{"formula": "PdP2", "sg": "C2/c", "case": "+1.5% biaxial strain in the (001) plane, other dimensions held", "xc": "DFT (PBE)", "m_h* (harmonic average over directions) [m0]": 0.809}
{"formula": "PbSnBi2", "sg": "R3m", "xc": "optB88-vdW", "electronic DOS in a window of about ±0.2 eV centered on the Fermi energy [states/eV per atom]": 0.537, "mean magnitude of the group velocity on the Fermi surface [10⁵ m/s]": 9.888}
{"formula": "Sn5C3Ge2", "sg": "P3m1", "xc": "PET-MAD-S 1.6 (machine-learned potential)", "formation enthalpy [eV atom⁻¹]": 0.69}
{"formula": "PtCoNi2Si8", "sg": "Cm", "xc": "AM05", "remark": "doubtful: it includes the strain energy of another functional's geometry", "formation enthalpy [eV atom⁻¹]": -0.52}
{"formula": "CsPbSnBr5", "sg": "Fmmm", "xc": "DFT-LDA", "mean atomic volume [Å³ per atom]": 31.0}
{"formula": "zinc silicon nitride", "sg": "P-6m2", "xc": "PBE+D4", "electronic DOS in a window of about ±0.2 eV centered on the Fermi energy [states/eV per atom]": 0.272, "mean magnitude of the group velocity on the Fermi surface [10⁵ m/s]": 5.127}
{"formula": "chromium disilicide", "sg": "P6422", "xc": "DFT (PBEsol)", "mean atomic volume [Å³ per atom]": 11.6, "experiment": "volume 12.02 Å³/atom (diffraction)"}
{"formula": "InGa5P6", "sg": "Cm", "xc": "DFT (PBE)", "remark": "without LO-TO splitting", "highest-frequency Γ mode without LO–TO splitting [1/cm]": 366}
{"formula": "TiSnS2Se2", "case": "sheet", "xc": "DFT-LDA", "vacuum work function [eV]": 6.09}
{"formula": "MnP-type palladium monosilicide", "case": "+2.4% biaxial strain in the (010) plane, other dimensions held", "xc": "DFT (PBEsol)", "electronic DOS in a window of about ±0.2 eV centered on the Fermi energy [states/eV per atom]": 0.269, "total energy per atom referenced to zero strain [meV/atom]": 17.69, "avg. in-plane stress (+ = tension) [GPa]": 7.808}
{"formula": "SnZrO3", "sg": "R3m", "xc": "SevenNet-l3i5 (machine-learned potential)", "remark": "without LO-TO splitting", "highest-frequency Γ mode without LO–TO splitting [1/cm]": 526}
{"formula": "Ni5AuZn6", "sg": "Pmmm", "xc": "r2SCAN meta-GGA", "electronic DOS in a window of about ±0.4 eV centered on the Fermi energy [states/eV per atom]": 0.320}
{"formula": "InGa2P3", "sg": "P3m1", "case": "-3.6% biaxial strain in the (11-20) plane, other dimensions held", "xc": "HSE06@PBE", "calculated band gap [eV]": 1.64}
{"formula": "Rh3AgB4", "sg": "Pmm2", "xc": "DFT (PBE)", "mean atomic volume [Å³ per atom]": 10.7}
{"formula": "gallium nitride", "sg": "P63/mmc", "case": "on the lattice of AlN", "xc": "B3LYP", "calculated smallest valence-to-conduction band gap at the same k-point [eV]": 3.960, "experiment": "unstrained GaN (hexagonal, P63mc): band gap 3.44 eV (298 K)"}
{"formula": "NaLiTaNbO6", "sg": "C2", "xc": "DFT (PBE)", "remark": "without LO-TO splitting", "highest-frequency Γ mode without LO–TO splitting [1/cm]": 746}
{"formula": "Pb2HfTiO6", "sg": "P4/mmm", "xc": "DFT-LDA", "calculated smallest valence-to-conduction band gap at the same k-point [eV]": 1.610}
{"formula": "CrNO4", "sg": "Cmcm", "xc": "HSEsol", "net magnetic moment μ [Bohr magnetons per atom]": 0.17}
{"formula": "Ga3P2As", "sg": "Cc", "case": "-3% biaxial strain in the (001) plane", "xc": "GLLB-SC", "m_h* (harmonic average over directions) [m0]": 0.224}
{"formula": "TaCuAl2", "sg": "I4/mmm", "xc": "PET-OMAD-S (machine-learned potential)", "formation enthalpy [eV atom⁻¹]": -0.07}
{"formula": "LaRbO2", "sg": "R-3m", "case": "at 10 GPa", "xc": "AM05", "mean atomic volume [Å³ per atom]": 20.4, "experiment": "LaRbO2 (R-3m) at ambient pressure: volume 19.82 Å³/atom (diffraction)"}
{"formula": "ordered GaP0.4As0.6", "sg": "I-4m2", "case": "-1% uniaxial strain along [100]", "xc": "DFT (PBE)", "m_h* (harmonic average over directions) [m0]": 0.110, "total energy per atom referenced to zero strain [meV/atom]": 0.907, "stress along the uniaxial loading direction (positive for tension) [GPa]": -1.177}
{"formula": "lanthanum chloride", "case": "two-dimensional structure", "xc": "DFT (PBEsol)", "average nearest-neighbor distance ⟨d_NN⟩ [Å]": 2.773, "thickness t measured between outermost atomic centres [Å]": 3.092, "a-axis length [Å]": 7.442, "⟨d⟩ from the La site to its 6 NNs [Å]": 2.773}
{"formula": "ordered SnS1.5Se0.5", "sg": "Imm2", "case": "+2.4% uniaxial strain along [100]", "xc": "DFT-LDA", "electron effective mass [m0]": 0.39}